Computed values

HSE06+D3(BJ) run on laitakarite (Bi4Se3) (R-3m), -1.2% uniaxial strain along [0001] finished: energy difference ΔE with respect to the unstrained lattice = 0.474 meV per atom, longitudinal stress in uniaxial tension (+) or compression (−) = -0.457 GPa
HSE06 run on intermetallic Mg2La3Sn (Cmmm), +2.4% uniaxial strain along [010], other dimensions held finished: electronic density of states near the Fermi level (within about 0.2 eV) = 0.725 states/eV per atom
HSE06 run on KMnCl3 (potassium manganese chloride) (Pm-3m), at 2 GPa finished: computed energy gap = 5.58 eV
r2SCAN run on CaMg2NiSe4 (Fmmm) (remark: doubtful) finished: conduction-band effective mass = 2.95 m₀
r2SCAN run on tetragonal perovskite SrMoO3 finished: atomic volume = 12.6 Å3/atom
rVV10 run on C2H8N6NiS2 (P21/c) (remark: doubtful) finished: hole eff. mass (directional harmonic avg.) = 4.892 m₀
MACE-MPA-0 (machine-learned potential) run on CoRuP2 (cobalt ruthenium phosphide) (P21/m), +1% uniaxial strain along [010] finished: atomic volume = 12.7 Å3/atom
MACE-MPA-0+D3(BJ) (machine-learned potential) run on W2S2SeTe (P3m1), -3% biaxial strain in the (0001) plane, other dimensions held finished: energy difference ΔE with respect to the unstrained lattice = 26.50 meV per atom, direction-averaged in-plane stress σip (positive for tension) = -7.531 GPa
rev-vdW-DF2 run on CdPbMg2O4 (cadmium lead magnesium oxide) (Pmm2) finished: strong optical absorption onset E_onset at 10 μm⁻¹ = 2.395 eV, power reflection coefficient at 589 nm = 20.53 %, index of refraction at 589 nm = 2.653, k (589 nm) = 0.101, index of refraction at 193 nm = 1.747, k (193 nm) = 1.238
PBEsol run on BeCd2Te2Se (Cm) finished: atomic volume = 28.0 Å3/atom
PBEsol run on intermetallic ZnNi5 (Cmmm), on the lattice of MgNi5 finished: magnetic moment = 0.33 μ_B/atom
r2SCAN run on V2MoO8 (vanadium molybdenum oxide) (P1), P1 order finished: atomic volume = 12.7 Å3/atom; vs expt.: V2MoO8 (Cmm2): volume = 13.18 Å³/atom (diffraction)